strontium bromide [P4/n, #85]; r2SCAN+rVV10; electron density of states mass: 0.69 m_e; effective density of conduction states at 300 K: 1.4e+19 per cm³; distance to the next conduction band: 0.21 eV; hole mass: 1.7 m_e; hole density of states mass: 2.8 m_e; effective density of valence states at 300 K: 1.2e+20 per cm³
C16H10 [P2_1/c, #14]; hybrid DFT (HSE06); calculated band gap: 3.0 eV
Ba2C2F3O6Y [Pbcn, #60]; DFT (r2SCAN); shear modulus: 29.0 GPa; Young's modulus: 77.2 GPa; Poisson ratio: 0.33; density: 4.62 g/cm³; hydrostatic bulk modulus: 74.0 GPa; universal anisotropy index: 0.33
AlGePr [I4_1md, #109]; DFT (r2SCAN); bulk modulus: 81 GPa [observed: bulk modulus 81.4 GPa (synchrotron powder XRD in a diamond anvil cell)]
NaLiSb2S4 [C2]; hybrid DFT (HSE06); calculated least direct gap: 1.34 eV; calculated band gap with spin-orbit coupling: 1.23 eV; calculated least direct gap with spin-orbit coupling: 1.23 eV
AcIBrF [R3m]; r2SCAN+rVV10 shifted to the HSE06 gap; refractive index at 589 nm (across c): 1.96; refractive index at 589 nm (along c): 1.99
Sc3Ir2Ga4 [C2/m]; DFT (r2SCAN); absorption of a small sphere in water (400 to 700 nm): 14 μm²/μm³; absorption of a small sphere in water (700 to 1350 nm): 6.0 μm²/μm³
AlO6WY [P-31c, #163]; DFT (r2SCAN); r2SCAN gap without the coupling: 3.55 eV
AlBa2F9Zn [Pnma, #62]; r2SCAN shifted to the HSE06 gap; onset of direct absorption at 1 per μm: 8.90 eV; calculated onset above band gap: 0.55 eV; onset of direct absorption at 10 per μm: 9.78 eV; direct absorption at 589 nm: 0.00 per μm; efficiency of an ideal solar cell 0.5 μm thick by direct absorption: 0.0 %
Ag3CuSe2 [I4_132, #214]; DFT (r2SCAN); electron density of states mass: 0.11 m_e; effective density of conduction states at 300 K: 8.6e+17 per cm³; distance to the next conduction band: 0.70 eV; hole mass: 0.68 m_e; hole density of states mass: 1.1 m_e; effective density of valence states at 300 K: 2.7e+19 per cm³
BaCuF8Zn2 [P-1, #2]; DFT (r2SCAN); hole mass (along [110]): 2.2 m_e
GeMn2O6Zn [R3, #146]; hybrid DFT (HSE06); calculated band gap: 1.9 eV
silver chromium thiophosphate [P2/c, #13]; DFT (r2SCAN); mean field temperature: 191 K; Curie Weiss temperature: -148 K; magnon bandwidth: 38 meV; fastest magnon speed: 17 km/s
Cu5H2Mn2O18P4 [P-1, #2]; r2SCAN+U; nearest neighbours (H–O): 0.98 Å; nearest neighbours (P–O): 1.53 Å; nearest neighbours (Cu–O): 1.92 Å; nearest neighbours (Mn–O): 2.10 Å
OSr3Te2 [C2/c, #15]; hybrid DFT (HSE06); calculated least direct gap: 3.27 eV; calculated band gap with spin-orbit coupling: 3.04 eV; calculated least direct gap with spin-orbit coupling: 3.04 eV
La10Os2I15 [P-1]; r2SCAN+rVV10; nearest neighbours (La–Os): 2.74 Å; nearest neighbours (La–I): 3.21 Å
K2O8S2Sn [R-3m, #166]; DFT (r2SCAN); electron density of states mass: 2.5 m_e; effective density of conduction states at 300 K: 9.7e+19 per cm³; distance to the next conduction band: 0.90 eV; hole mass: 2.3 m_e; hole density of states mass: 7.4 m_e; effective density of valence states at 300 K: 5e+20 per cm³
Ir2LaP2 [P4/nmm, #129]; DFT (r2SCAN); nearest neighbours (Ir–P): 2.36 Å; nearest neighbours (La–P): 3.14 Å
Sc5PdGa2 [I4/mcm]; DFT (r2SCAN); nearest neighbours (Ga–Ga): 2.49 Å; nearest neighbours (Sc–Ga): 2.76 Å; nearest neighbours (Sc–Pd): 2.94 Å
SrVF6 [P-1]; r2SCAN+U; field gradient Vzz (Sr): 3.38 ×10²¹ V/m²; field gradient's asymmetry (Sr): 0.69; quadrupole coupling size (Sr): 24.9 MHz; highest NQR line (Sr): 3.99 MHz; field gradient Vzz (V): 10.1 ×10²¹ V/m²; field gradient's asymmetry (V): 0.50
ScTiRu2 [P4/mmm]; DFT (r2SCAN); reflectance (450 nm): 52 %; reflectance (550 nm): 54 %; reflectance (633 nm): 55 %; reflectance (650 nm): 55 %
F8TiZn2 [C2/m, #12]; hybrid DFT (HSE06); calculated least direct gap: 5.93 eV; calculated band gap with spin-orbit coupling: 5.76 eV
AlNb12Zn3 [Pmmm, #47]; DFT (r2SCAN); colour CIELAB (L*): 82; colour CIELAB (a*): 3; colour CIELAB (b*): 2; colour CIELAB (C*): 3
AuCNbTi2 [P4/mmm, #123]; DFT (r2SCAN); interband ε2 (3 eV): 12; interband ε2 (5 eV): 10